Within PBE, a neutral La monovacancy in monoclinic La1 O3 Y1 [Cm, #8] (under +4.5% of biaxial strain in the (10-10) plane, 30-atom cell) is found to have an average outward displacement of the defect's nearest neighbors of 0.387 angstrom and a greatest distance moved by any host atom of 0.696 angstrom. Within PBEsol, a (11-20) slab of trigonal Mg1 N2 Si1 [P3m1, #156] (6.2 Å film) is found to have a calculated bandgap energy of 1.88 eV. In experiments on bulk Mg1 N2 Si1 (Pna21), the band gap is 5.6 eV (X-ray emission and absorption). bcc Au was studied in PBEsol, where its volume per atom equals 17.0 Å3/atom. In the lab, Au (Fm-3m) shows a volume of 16.88 Å³/atom (293 K, diffraction). A (100) slab of orthorhombic C1 Si3 Sn2 [Imm2, #44] (11.2 Å film) was studied in r2SCAN, where its ionization potential equals 4.80 eV. A (11-20) slab of rhombohedral As1 Br1 Cr1 Cu1 [R3m, #160] (3.7 Å film) was studied in PBE, where its net magnetic moment μ equals 0.75 μB per atom. The (11-20) surface of CaGa2As2 [R-3m] (4.0 Å film) was studied in HSE06, where its conduction band minimum below the vacuum level equals 2.72 eV. A neutral Ge vacancy (site 4 of 5) in Ge5Si3 [P3m1] (32-atom cell, Ge-rich) was studied in RPBE (remark: doubtful: it includes the strain energy of another functional's geometry), where its E<sub>form</sub> equals 1.50 eV. Within SevenNet-0 (machine-learned potential), monoclinic Cr1 Mo1 Si2 [P2<sub>1</sub>, #4] is found to have an arithmetic mean of the Voigt and Reuss shear moduli of 30.26 GPa, a VRH-averaged elastic modulus E of 85.88 GPa, a Hill-averaged Poisson ratio of 0.419, a polycrystalline longitudinal sound velocity of 5.877 km s⁻¹, an aggregate shear-wave velocity V<sub>S</sub> of 2.193 km s⁻¹ and an elastic Debye temperature θ<sub>D</sub> of 311.4 K. A sheet of orthorhombic ordered Sn<sub>0.5</sub>Ge<sub>0.5</sub>S [Pmc2<sub>1</sub>, #26] (1 layer) was studied in LDA (remark: doubtful), where its conduction band minimum below the vacuum level equals 3.88 eV. Within PBE, the (11-20) surface of Mg4GaBi [R-3m] (4.7 Å film) is found to have a calculated bandgap energy of 0.30 eV. The (11-20) surface of ilmenite-type LiAsO3 [R-3] (7.2 Å film) was studied in LDA, where its average nearest-neighbor distance ⟨d<sub>NN</sub>⟩ equals 1.807 angstrom, its film thickness measured between the outermost atomic centers equals 7.300 angstrom and its shortest interatomic distance d<sub>min</sub> equals 1.662 angstrom. Within PBE, a substitutional Sb impurity at the Sn site in orthorhombic ordered Si<sub>0.5</sub>Sn<sub>0.5</sub> [Pmma, #51] (1 in 16) is found to have a DOS within ~0.4 eV of E<sub>F</sub> of 0.166 states/eV per atom. Within optB88-vdW, a sheet of monoclinic Bi1 Sb1 Se1 Te2 [P2/m, #10] (1 layer) is found to have an ionization potential of 5.39 eV. CuAu-ordered GaAs<sub>0.5</sub>P<sub>0.5</sub> was studied in GFN1-xTB (tight binding), where its volume per atom equals 23.2 Å3/atom. Within PBEsol, a substitutional Sb impurity at the Ge site in MnGeO<sub>3</sub> ilmenite (1 in 8) is found to have an a of 5.079 angstrom, a length of lattice vector c of 14.31 angstrom, an average distance from the dopant site to its 6 nearest neighbors of 2.138 angstrom and a relative change in volume per atom of 2.662 %. Within PBE+D3(BJ), a substitutional Bi impurity at the Te site (next to 1 Mo and 2 W) in orthorhombic Mo1 Se4 Te4 W3 [Pmm2, #25] (12.5% Bi) is found to have an a of 3.374 angstrom, a unit-cell parameter b of 13.45 angstrom, a length of lattice vector c of 5.857 angstrom, an average distance from the dopant site to its 3 nearest neighbors of 2.865 angstrom and a relative change in volume per atom of 0.265 %. Within r2SCAN, a (100) slab of tetragonal Cd1 Cu2 S4 Ti1 [I-42m, #121] (5.4 Å film) is found to have a conduction band minimum below the vacuum level of 4.62 eV. Within PBEsol+D3, monoclinic ordered InTe<sub>0.5</sub>Se<sub>0.5</sub> [Cm, #8] (remark: doubtful: it includes the strain energy of another functional's geometry) is found to have a formation energy from the elements of -0.37 eV atom⁻¹. monoclinic Hf2 O2 S1 Te1 [P2<sub>1</sub>, #4] was studied in LDA, where its volumetric mass density equals 9.500 g cm⁻³, its average nearest-neighbor distance ⟨d<sub>NN</sub>⟩ equals 2.261 angstrom, its a equals 5.760 angstrom, its unit-cell parameter b equals 5.748 angstrom, its length of lattice vector c equals 5.795 angstrom and its lattice angle β of the conventional cell equals 91.76 deg. orthorhombic Ga1 In11 La2 Li2 [Fmm2, #42] was studied in PBEsol, where its calculated bandgap energy equals 0.00 eV. Within PBEsol, tetragonal WO<sub>3</sub> [P4/ncc, #130] is found to have an a of 5.249 angstrom and a length of lattice vector c of 7.871 angstrom. As measured, WO3 (P4/ncc) has a = 5.288, c = 7.863 Å (diffraction). Within r2SCAN, a (0001) slab of hexagonal Cr1 N3 Sr3 [P6<sub>3</sub>/m, #176] (10.5 Å film) (remark: doubtful: it includes the strain energy of another functional's geometry) is found to have an E<sub>surf</sub> of 0.73 J/m^2. orthorhombic Co1 Fe1 Ni1 Pd1 [Pmmm, #47] was studied in PET-OMat-S (machine-learned potential), where its formation energy from the elements equals -0.03 eV atom⁻¹. Neutral Cd on the Te site in hexagonal CdTe (36-atom cell) was studied in PBE (remark: doubtful), where its total spin magnetic moment of the cell equals 0.246 μ_B and its max. atomic spin moment m<sub>s</sub> equals 0.017 μ_B. Within LDA, a substitutional Mg impurity at the Al site (site 2 of 2) in monoclinic Al1 Ga2 N3 [Cm, #8] (16.7% Mg) (remark: doubtful) is found to have a total spin magnetic moment of the cell of 0.000 μ_B and a max. atomic spin moment m<sub>s</sub> of 0.000 μ_B. Within PBEsol, a neutral H interstitial defect in tetragonal Sb2 Ti1 [I4/mcm, #140] (24-atom cell, Sb-rich) is found to have an E<sub>form</sub> of 0.85 eV. A (010) slab of orthorhombic Al1 As2 K2 Na1 [Ibam, #72] (22.7 Å film) was studied in CHGNet 0.3.0 (machine-learned potential), where its E<sub>surf</sub> equals -0.02 J/m^2. Within LDA, rhombohedral Ga1 O3 Sc1 [R3c, #161] is found to have a calculated bandgap energy of 3.86 eV. A (100) slab of orthorhombic Ag1 Al2 Cu1 [Imm2, #44] (8.7 Å film) was studied in r2SCAN (remark: doubtful: it includes the strain energy of another functional's geometry), where its E<sub>surf</sub> equals 1.07 J/m^2. Within revPBE, orthorhombic Nb3 O8 W1 [C222, #21] is found to have a DOS within ~0.4 eV of E<sub>F</sub> of 0.236 states/eV per atom. Within MACE-MPA-0+D3(BJ) (machine-learned potential), a sheet of monoclinic ordered GaSe<sub>0.25</sub>S<sub>0.75</sub> [Cm, #8] (2 layers) is found to have a cleavage energy E<sub>cl</sub> of 0.32 J/m^2. Within r2SCAN, a neutral Ga monovacancy (site 6 of 6) in trigonal Ga6 N5 P1 [P3m1, #156] (36-atom cell) is found to have an average outward displacement of the defect's nearest neighbors of 0.288 angstrom and a greatest distance moved by any host atom of 0.297 angstrom.